First-principles data

| compound | space group | case | functional | remark | result | expt. |
|---|---|---|---|---|---|---|
| CoPt$_3$Ni$_2$Si$_6$ | P4mm, #99 | - | DFT (PBEsol) | - | N(E) within ~0.4 eV of E$_F$ 0.269 states/eV per atom | - |
| NbWMo$_2$Co$_{12}$ | Imm2, #44 | neutral missing Co atom (site 2 of 6), 32-atom cell | DFT (r2SCAN) | doubtful | mean outward NN displacement Δr around the defect -0.021 Å; largest displacement magnitude among host-lattice atoms 0.105 Å | - |
| Mg2Pb2TeSSe2 | P-1 | - | SevenNet-l3i5 (machine-learned potential) | - | enthalpy of formation -0.78 eV per atom | - |
| Cu$_5$In | P$\bar{6}$2m, #189 | - | SOGGA11 | - | N(E) within ~0.4 eV of E$_F$ 0.285 states/eV per atom | - |
| Ba$_2$SnO$_4$ (barium orthostannate) | Ama2, #40 | - | DFT (r2SCAN) | - | m$_h$* (harmonic average over directions) 1.000 m_e | - |
| SrAgZnSi$_2$ | I$\bar{4}$m2, #119 | - | MACE-MPA-0 (machine-learned potential) | - | lowest ω$_{opt}$(Γ) (< 0 if imaginary) 61.51 cm-1 | - |
| La$_3$GaSi | P2$_1$/m, #11 | (0 1 0) face, 4.9 Å film | hybrid DFT (HSE06) | doubtful: it includes the strain energy of another functional's geometry | surface energy γ 0.85 J/m^2 | - |
| Ta$_3$W$_4$Mo$_2$ | P$\bar{3}$m1, #164 | neutral missing Mo atom, 36-atom cell | DFT (r2SCAN) | - | mean outward NN displacement Δr around the defect -0.034 Å; largest displacement magnitude among host-lattice atoms 0.114 Å | - |
| Na$_5$CuO$_2$Te | P4/mmm, #123 | Sb incorporated on the Te sublattice, 1 in 4 | N12 | doubtful | M$_{tot}$ per cell 0.333 μB; maximum site-projected spin moment 0.088 μB | - |
| SrRhGa$_6$ | P4/mmm, #123 | neutral Rh self-interstitial, 32-atom cell | TM | - | N(E) within ~0.4 eV of E$_F$ 0.370 states/eV per atom | - |
| Cs4Mg2Pb2AsP3 | Fmm2 | - | DFT (r2SCAN) | - | enthalpy of formation -0.45 eV per atom | - |
| Ru$_3$Ir$_2$Co | P$\bar{3}$m1, #164 | - | TM | - | enthalpy of formation 0.08 eV per atom | - |
| Hf3ZrIn3 | P63/m | (0001) surface, 10.0 Å film | hybrid DFT (HSE06) | - | vacuum work function 4.22 eV | - |
| RbAgBr$_3$ | I4/m, #87 | - | PBEsol+D3(BJ) | - | N(E) within ~0.4 eV of E$_F$ 0.262 states/eV per atom | - |
| IrRh$_2$Al$_3$ | P4/mmm, #123 | - | hybrid DFT (HSE06) | - | N(E) within ~0.4 eV of E$_F$ 0.203 states/eV per atom | - |
| HfPt$_2$ | - | film, in (101) orientation,, about 13 Å thick ({301} on the underlying tetragonal axes), with Pd for the outermost Pt | HISS+SOC | - | theoretical VBM–CBM gap 0.00 eV | - |
| Pd$_6$SnBi$_2$ | Cm, #8 | Ge incorporated on the Sn sublattice, 1 in 4 | optB88-vdW | - | N(E) within ~0.4 eV of E$_F$ 0.395 states/eV per atom | - |
| AsSBr | P2$_1$/m, #11 | Si incorporated on the As sublattice, 1 in 8 | r2SCAN+D3(BJ)-ATM | doubtful | theoretical maximum bandgap in the neighbourhood of the Fermi energy 0.755 eV | undoped AsSBr (phase not stated): optical gap = 2.67 eV (absorption edge) |
| Pd8SbTe2 | - | (100) film, about 7 Å thick (on the ordered crystal's own axes), with Se for the outermost Te | MVS | - | vacuum work function 4.74 eV | - |
| SrTiO3 | R-3 | - | rigid-ion Morse (force field) | - | volume 13.7 Å3/atom | SrTiO3 (Pm-3m): volume = 11.91 Å³/atom (diffraction) |
| Hf$_6$Zn$_7$ | R$\bar{3}$m, #166 | (10$\bar{1}$1) face, 13.3 Å film | DFT (r2SCAN) | - | vacuum work function 3.74 eV | - |
| MnPt2Pd6 | C2/m | - | MACE-MPA-0 (machine-learned potential) | not the ground state | arithmetic mean of the Voigt and Reuss shear moduli 58.65 GPa; E$_{Hill}$ 157.8 GPa; max. Γ phonon freq. (computed cell) 195.7 cm-1; Poisson's ratio (Hill) 0.345; aggregate compressional wave velocity V$_P$ 4.360 km/s; aggregate shear-wave velocity V$_S$ 2.122 km/s | - |
| Pb2Bi2S3Po2 | P-3m1 | neutral He interstitial, 36-atom cell | r2SCAN+rVV10 | - | theoretical maximum bandgap in the neighbourhood of the Fermi energy 0.569 eV; theoretical occupied-unoccupied gap 0.569 eV | - |
| Hf$_2$Co$_3$Ge | P6$_3$/mmc, #194 | - | DFT (r2SCAN) | - | N(E) within ~0.4 eV of E$_F$ 0.806 states/eV per atom | - |